Computed values

| Compound | Symmetry | System | experimental value | Method | Remark | Computed band gap [eV] |
|---|---|---|---|---|---|---|
| Heusler Rh₂CuSn | Fm3̄m | - | - | AM05 | - | 0.0 |
| trigonal ordered Mg₀.₂₅Cd₀.₂₅Zn₀.₅O | P3m1 | P3m1 order with 20% unlike pairs | - | WC | - | 0.4 |
| tetragonal Ba₂Hg₃As₂O₂ | I4/mmm | - | - | DFT (PBEsol) | - | 0.0 |
| tetragonal tungsten disilicide | - | -3.6% biaxial strain in the (001) plane, other dimensions held | WSi2 (hexagonal, P6222): band gap = 0.4 eV (film, from temperature dependence of resistivity, resistivity versus temperature) | DFT (PBE) | - | 0.0 |
| monoclinic Y₂Sc₂GaN₅ | Cm | - | - | LAK | - | 1.3 |
| 2H-tungsten diselenide | - | +1.2% biaxial strain in the (0001) plane | unstrained WSe2 (layer-type, P63/mmc): band gap = 1.2 eV | vdW-DF-C09 | - | 0.9 |
| trigonal ordered PtS₁.₄Se₀.₆ | P3m1 | P3m1 order with 10% unlike pairs | - | r2SCAN+rVV10 | doubtful: the gap is so narrow that the bands may be crossed or inverted | 0.1 |
| hexagonal LaPt₃Ga₂ | P6/mmm | +3% biaxial strain in the (0001) plane | - | r2SCAN+rVV10 | - | 0.0 |
| tetragonal Co₂HfSi₂ | I4/mmm | +0.8% uniaxial strain along [001] | - | DFT (PBEsol) | - | 0.0 |
| monoclinic Cd₂SbPTe₆ | Cm | - | - | HSE06 hybrid DFT | - | 0.0 |
| LaZnPO | P4/nmm | +1% biaxial strain in the (100) plane | unstrained LaZnPO (P4/nmm): band gap = 1.5 eV (approximate) | GW (G₀W₀@PBE) | - | 1.4 |
| orthorhombic bismuth phosphate | Cmcm | +2.25% biaxial strain in the (010) plane, other dimensions held | unstrained BiPO4 (P21/c): band gap = 3.87 eV (powder, diffuse reflectance) | mBJ | - | 5.3 |
| trigonal ordered CuIn₀.₅Ga₀.₅O₂ | P3̄m1 | - | - | HSE06+D3(BJ) | - | 1.9 |
| cubic Laves phase HfMo₂ | - | -0.5% uniaxial strain along [110] | unstrained HfMo2 (Laves): band gap = 0 eV (a metal, no gap) | r2SCAN meta-GGA | - | 0.0 |
| alpha-Ga2O3 | R-3c | - | band gap = 5.1 eV (α, corundum) | HSE06@PBE | - | 4.5 |
| GeSi2N4 | Imma | +2.4% uniaxial strain along [100], other dimensions held | - | PBE0@PBE | - | 3.7 |